Computed values

| compound | space group | system | functional | remark | result | experiment |
|---|---|---|---|---|---|---|
| zinc-blende MgTe | - | P replacing Te, 1 in 16 | DFT-LDA | - | calculated widest band gap in the vicinity of the Fermi level 2.318 eV; calculated energy of the lowest unoccupied state relative to the highest occupied state 0.000 eV | undoped MgTe (F-43m): band gap = 3.5 eV (quoted in the Experimental column of Table 1) |
| (11-20)-oriented Al3Cu2Ag3 surface | R3m | 4.2 Å film | r2SCAN meta-GGA | - | E_surf 1.14 J/m2 | - |
| (100)-oriented CrBaO4 surface | Cmcm | 7.7 Å film | LDA+U | doubtful: it includes the strain energy of another functional's geometry | E_surf 0.33 J/m2 | - |
| PtCuSb | F-43m | - | PET-OMAD-S (machine-learned potential) | - | atomic volume 18.6 Å^3/atom | - |
| Sn2Al4Ca3 | P31m | - | r2SCAN meta-GGA | - | mean density of states in a window of roughly ±0.4 eV centred on E_F 0.314 states/eV per atom | - |
| Ag3Al | - | (11-20) film, about 9 Å thick | HSE12s | - | mean density of states in a window of roughly ±0.2 eV centred on E_F 0.272 states/eV per atom | - |
| PtAcI | - | Br replacing I in a sheet, 5.56% Br | HSE06 hybrid DFT | doubtful: differences from other cells or methods may come from unequal k-meshes, smearings or other settings | thickness t measured between outermost atomic centres 8.348 angstrom; relative change in area per atom -0.111 % | - |
| BiSbSTe2 | Cm | - | optB88-vdW | - | calculated minimum direct energy gap 0.587 eV | - |
| (110)-oriented Zn4AgAu5 surface | P4/mmm | 8.6 Å film | r2SCAN meta-GGA | - | mean density of states in a window of roughly ±0.2 eV centred on E_F 0.276 states/eV per atom | - |
| ZnNiRhV | P4mm | - | HSE06 hybrid DFT | - | mean density of states in a window of roughly ±0.2 eV centred on E_F 0.695 states/eV per atom; average band velocity magnitude at E_F 4.001 10⁵ m/s | - |
| VIr2Te6 | C2/m | - | GGA-PBEsol | - | calculated VBM–CBM gap 0.00 eV | - |
| In3TiSn2O6 | C2/m | - | HSE06 hybrid DFT | - | total magnetic moment per atom 0.09 Bohr magnetons per atom | - |